Calculated properties

Formula & Symmetry & System & lab value & Method & Remark & Result \\
\hline
full-Heusler Pd$_{2}$ScSn & - & - & resistivity = 86.38 μΩ cm (polycrystal, 300 K, ac van der Pauw four-probe) & PBEsol + spin-orbit coupling & - & intrinsic resistivity at 300 K 54.0 μΩ cm \\
NaSe$_{2}$V & No. 166 & - & - & DFT-HSE06 & - & electronic dielectric constant 7.84; index of refraction (n) 2.80; birefringence δ 0.804; optical reflectivity at photon energies below E$_{g}$ 0.224; electronic part of the polarisability (α$_{el}$) 13.9 Å³ per formula unit \\
CaF$_{6}$GaIn & No. 149 & - & - & DFT-r2SCAN & signs depend on the cell's orientation & EO coefficient r41 1.51 pm/V; EO coefficient r22 -1.37 pm/V \\
full-Heusler AlCo$_{2}$Fe & - & at T = 300 K & - & DFT-r2SCAN & metallic, and in good metals electrons carry most of the heat; the lattice part leaves out scattering by electrons, so may be too high & carrier thermal conductivity LσT at room temperature calculated with PBEsol 140 W/m·K; lattice component of thermal conductivity (κ$_{l}$) 52 W/m·K; isotopically pure lattice thermal conductivity 53 W/m·K; lattice thermal conductivity at a grain size of 100 nm 32 W/m·K; lattice component of thermal diffusivity 16 mm²/s; isochoric heat capacity Cv 3.21 MJ/(m³ K); heat-capacity-weighted mean anharmonic linewidth relative to frequency (%) 0.31 \\
Cl$_{3}$H$_{2}$Rb & No. 15 & - & - & DFT-r2SCAN & - & vibrational free energy F$_{vib}$ at T = 50 K 76 meV per atom; vibrational free energy F$_{vib}$ at T = 100 K 69 meV per atom; vibrational free energy F$_{vib}$ at T = 200 K 46 meV per atom; vibrational free energy F$_{vib}$ at T = 298 K 13 meV per atom; vibrational free energy F$_{vib}$ at T = 600 K -120 meV per atom; vibrational free energy F$_{vib}$ at T = 1000 K -349 meV per atom \\
Ag$_{2}$HgS$_{3}$SeSi & No. 8 & - & - & DFT-r2SCAN & signs depend on the cell's orientation & EO coefficient r53 -2.84 pm/V; EO coefficient r21 1.08 pm/V; EO coefficient r33 -0.14 pm/V; EO coefficient r62 -0.06 pm/V \\
IrK$_{3}$LiO$_{4}$ & No. 15 & - & - & r²SCAN and HSE06 & - & maximum polar LO phonon wavenumber 708 1/cm \\
Ba$_{2}$PSbSn & No. 11 & holes in the valence band & - & HSE06 + spin-orbit coupling & - & Seebeck coefficient at 600 K and a carrier concentration of 1e+18 cm⁻³ -115 μV K⁻¹; Seebeck coefficient at 600 K and a carrier concentration of 1e+19 cm⁻³ 150 μV K⁻¹; Seebeck coefficient at 600 K and a carrier concentration of 1e+20 cm⁻³ 193 μV K⁻¹; Seebeck coefficient at 600 K and a carrier concentration of 1e+21 cm⁻³ 33 μV K⁻¹ \\
Al$_{2}$Ba$_{3}$F$_{12}$ & No. 58 & at T = 300 K & - & DFT-r2SCAN & - & lattice thermal conductivity κ$_{L}$ in the a direction 0.83 W/m·K; lattice thermal conductivity κ$_{l}$ in the b direction 0.82 W/m·K; lattice thermal conductivity κ$_{l}$ in the c direction 1.2 W/m·K \\
Co3C & Pnma & - & - & DFT-r2SCAN & - & per-axis rms displacement of Co atoms from equilibrium at 298 K 0.068 Å; per-axis rms displacement of C atoms from equilibrium at 298 K 0.084 Å \\
C$_{2}$ClCoNa$_{3}$O$_{6}$ & No. 203 & - & - & r²SCAN+U and HSE06 & - & maximum polar LO phonon wavenumber 1512 1/cm \\
NiCN$_{2}$ (nickel carbodiimide) & No. 194 & - & - & DFT-r2SCAN & - & theoretical band gap 1.73 eV \\
AsGaGeSe & No. 156 & - & - & r²SCAN+rVV10 & without LO-TO splitting & highest-frequency Γ mode without LO–TO splitting 317 1/cm \\
BaTeO$_{4}$ (barium tellurate) & No. 14 & - & - & DFT-r2SCAN & - & average on-site harmonic force constant for barium 93 N/m; average on-site harmonic force constant for tellurium 739 N/m; average on-site harmonic force constant for oxygen 221 N/m \\
NiO$_{8}$P$_{2}$Sn & No. 11 & at T = 300 K & - & r²SCAN+U & - & phonon frequency below which 50% of the heat is carried for a grain size of 100 nm 79 1/cm; phonon frequency below which 90% of the heat is carried for a grain size of 100 nm 170 1/cm \\
Ba$_{2}$CaSe$_{4}$Sn & No. 10 & - & - & r²SCAN and r²SCAN+rVV10 & - & low-frequency dielectric constant 35.2 \\